Simulation summary

MgCd₅Se₆ [#156] by PBEsol -> a-axis lattice constant 4.290 angstrom, unit-cell edge length c 20.94 angstrom, D_calc 5.275 g cm⁻³, average nearest-neighbor distance 2.618 angstrom
Ta2O5 [C2/m], -0.8% uniaxial strain along [010] by PBEsol -> a-axis lattice constant 8.633 angstrom, b lattice parameter 6.671 angstrom, unit-cell edge length c 5.890 angstrom, D_calc 5.803 g cm⁻³, average nearest-neighbor distance 1.878 angstrom, shortest O–X distance (X in the first shell) 1.859 angstrom [observed: unstrained Ta2O5 (α, orthorhombic (low)): density = 8.3 g/cm³]
ordered Si₀.₅Ge₀.₂₅Sn₀.₂₅ [#115], uniaxially strained by +1.6% along [110] by PBE -> a-axis lattice constant 4.146 angstrom, unit-cell edge length c 5.824 angstrom, D_calc 4.107 g cm⁻³, average nearest-neighbor distance 2.504 angstrom, shortest Sn–X distance (X in the first shell) 2.596 angstrom, first-shell Sn bond distance (max.) 2.596 angstrom
Cs2TiF6 [P-3m1], +1.2% uniaxial strain along [1-100] by r2SCAN -> a-axis lattice constant 6.255 angstrom, unit-cell edge length c 4.934 angstrom, D_calc 4.283 g cm⁻³, average nearest-neighbor distance 2.161 angstrom, shortest F–X distance (X in the first shell) 1.884 angstrom, first-shell F bond distance (max.) 1.885 angstrom [observed: unstrained Cs2TiF6 (P-3m1): a = 6.213, c = 5.004 Å (295 K, X-ray diffraction), density = 4.1 g/cm³]
VOCl (vanadium oxymonochloride) [#59], under biaxial strain of -1.6% in the (001) plane by r²SCAN+D3(BJ) -> a-axis lattice constant 3.267 angstrom, b lattice parameter 3.690 angstrom, unit-cell edge length c 7.988 angstrom, D_calc 3.531 g cm⁻³, average nearest-neighbor distance 2.083 angstrom, shortest Cl–X distance (X in the first shell) 2.360 angstrom [observed: VOCl (orthorhombic Pmmn, paramagnetic): a = 3.77, b = 3.297, c = 7.907 Å (150 K, neutron powder diffraction, on the paper's own axes); unstrained VOCl (FeOCl type, Pmmn): density = 3.44 g/cm³ (298 K, pycnometer)]
W₂MoN₃ [#156], under biaxial strain of -1% in the (0001) plane by PBE -> a-axis lattice constant 2.901 angstrom, unit-cell edge length c 19.31 angstrom, D_calc 11.93 g cm⁻³, average nearest-neighbor distance 2.002 angstrom, shortest Mo–X distance (X in the first shell) 1.986 angstrom, first-shell Mo bond distance (max.) 2.057 angstrom
ordered Zr₀.₅Ti₂.₅N₂O₃ [#8] by PBE -> a-axis lattice constant 10.02 angstrom, b lattice parameter 3.887 angstrom, unit-cell edge length c 9.982 angstrom, D_calc 4.122 g cm⁻³, average nearest-neighbor distance 1.977 angstrom, angle β between the conventional lattice vectors a and c 90.65 degrees
MgCd3Zn3O7 [Cm], -0.8% uniaxial strain along [001] by PBE -> a-axis lattice constant 14.91 angstrom, b lattice parameter 3.408 angstrom, unit-cell edge length c 8.337 angstrom, D_calc 5.636 g cm⁻³, average nearest-neighbor distance 2.056 angstrom, shortest Zn–X distance (X in the first shell) 1.987 angstrom
CuPt-ordered In₀.₅Ga₀.₅As, under biaxial strain of +1.2% in the (0001) plane by PBEsol -> a-axis lattice constant 4.211 angstrom, unit-cell edge length c 20.29 angstrom, D_calc 5.346 g cm⁻³, average nearest-neighbor distance 2.516 angstrom, shortest In–X distance (X in the first shell) 2.602 angstrom, first-shell In bond distance (max.) 2.633 angstrom
ordered ZnS₀.₈₇₅Te₀.₁₂₅ [#156] by PBEsol -> a-axis lattice constant 3.850 angstrom, unit-cell edge length c 25.22 angstrom, D_calc 4.488 g cm⁻³, average nearest-neighbor distance 2.335 angstrom, shortest Zn–X distance (X in the first shell) 2.291 angstrom, first-shell Zn bond distance (max.) 2.611 angstrom
zinc-blende boron nitride, under 1.5 GPa pressure by PBE -> a-axis lattice constant 3.621 angstrom, D_calc 3.473 g cm⁻³, average nearest-neighbor distance 1.568 angstrom, shortest N–X distance (X in the first shell) 1.568 angstrom, first-shell N bond distance (max.) 1.568 angstrom, volume change -0.399 % [observed: BN (cubic, F-43m) at ambient pressure: density = 3.48 g/cm³ (theoretical full density); BN (zinc blende, F-43m): a = 3.615 Å (high-pressure form)]
In₃Ga₄As₃Sb₄ [#160] by PBE -> a-axis lattice constant 4.387 angstrom, unit-cell edge length c 75.33 angstrom, D_calc 5.297 g cm⁻³, average nearest-neighbor distance 2.633 angstrom, shortest Ga–X distance (X in the first shell) 2.492 angstrom, first-shell Ga bond distance (max.) 2.699 angstrom
Cd2HgS2Se [P3m1] by PBE -> a-axis lattice constant 4.277 angstrom, unit-cell edge length c 20.93 angstrom, D_calc 5.694 g cm⁻³, average nearest-neighbor distance 2.606 angstrom, shortest Se–X distance (X in the first shell) 2.653 angstrom, first-shell Se bond distance (max.) 2.691 angstrom
KSrLaWO₆ [#216] by PBE -> a-axis lattice constant 8.605 angstrom, D_calc 5.686 g cm⁻³, average nearest-neighbor distance 2.204 angstrom
HfNb3WC5 [R3m] by PBEsol -> a-axis lattice constant 3.153 angstrom, unit-cell edge length c 38.51 angstrom, D_calc 10.53 g cm⁻³, average nearest-neighbor distance 2.213 angstrom, shortest C–X distance (X in the first shell) 2.168 angstrom, first-shell C bond distance (max.) 2.277 angstrom
GeSn5N8 [Pm], +1% biaxial strain in the (001) plane by PBE -> a-axis lattice constant 8.788 angstrom, b lattice parameter 3.443 angstrom, unit-cell edge length c 8.772 angstrom, D_calc 5.621 g cm⁻³, average nearest-neighbor distance 2.003 angstrom, shortest Ge–X distance (X in the first shell) 1.856 angstrom
ScTeCl, sheet, -2% uniaxial strain along a shortest lattice vector by r2SCAN -> a-axis lattice constant 4.390 angstrom, average nearest-neighbor distance 2.452 angstrom, out-of-plane distance between the outermost atoms 5.930 angstrom, shortest Sc–X distance (X in the first shell) 2.265 angstrom, first-shell Sc bond distance (max.) 2.265 angstrom, in-plane transverse strain 1.302 %
NaNdS₂ [#166], under biaxial strain of -1% in the (0001) plane by PBE -> a-axis lattice constant 4.089 angstrom, unit-cell edge length c 20.05 angstrom, D_calc 3.970 g cm⁻³, average nearest-neighbor distance 2.856 angstrom, shortest Nd–X distance (X in the first shell) 2.818 angstrom, first-shell Nd bond distance (max.) 2.818 angstrom [observed: unstrained NaNdS2 (α-NaFeO2 type, R-3m): a = 4.1, c = 19.9 Å (X-ray diffraction)]
ordered LiCd₀.₅Zn₀.₅P [#160], uniaxially strained by -4.5% along [11̄00] by PBE -> a-axis lattice constant 4.073 angstrom, unit-cell edge length c 20.83 angstrom, D_calc 4.109 g cm⁻³, average nearest-neighbor distance 2.491 angstrom, shortest Li–X distance (X in the first shell) 2.469 angstrom, first-shell Li bond distance (max.) 2.983 angstrom
Co₃Zn₂O₈ [#186], under biaxial strain of +0.5% in the (0001) plane by r2SCAN -> a-axis lattice constant 5.674 angstrom, unit-cell edge length c 9.185 angstrom, D_calc 5.649 g cm⁻³, average nearest-neighbor distance 1.875 angstrom, shortest Co–X distance (X in the first shell) 1.819 angstrom, first-shell Co bond distance (max.) 1.933 angstrom
ThPt2Si2 [P4/nmm], -2% biaxial strain in the (001) plane by r2SCAN -> a-axis lattice constant 4.191 angstrom, unit-cell edge length c 10.03 angstrom, D_calc 12.79 g cm⁻³, average nearest-neighbor distance 2.595 angstrom, shortest Th–X distance (X in the first shell) 3.184 angstrom, first-shell Th bond distance (max.) 3.832 angstrom [observed: unstrained ThPt2Si2 (P4/nmm): a = 4.255, c = 9.784 Å (diffraction)]
CrPtS4 [P2/m], -1.5% uniaxial strain along [001] by rev-vdW-DF2 -> a-axis lattice constant 5.033 angstrom, b lattice parameter 3.513 angstrom, unit-cell edge length c 5.903 angstrom, D_calc 5.973 g cm⁻³, average nearest-neighbor distance 2.365 angstrom, shortest S–X distance (X in the first shell) 2.351 angstrom
Ta₅N₆ [#193] by PBEsol -> a-axis lattice constant 5.171 angstrom, unit-cell edge length c 10.35 angstrom, D_calc 13.70 g cm⁻³, average nearest-neighbor distance 2.138 angstrom, shortest N–X distance (X in the first shell) 2.126 angstrom, first-shell N bond distance (max.) 2.189 angstrom [observed: a = 5.176, c = 10.353 Å (diffraction)]
ordered Sr₁.₅Ca₁.₅AuZn₀.₅Hg₀.₅ [#38] by PBEsol -> a-axis lattice constant 4.346 angstrom, b lattice parameter 11.75 angstrom, unit-cell edge length c 11.74 angstrom, D_calc 5.778 g cm⁻³, average nearest-neighbor distance 3.141 angstrom, shortest Au–X distance (X in the first shell) 2.985 angstrom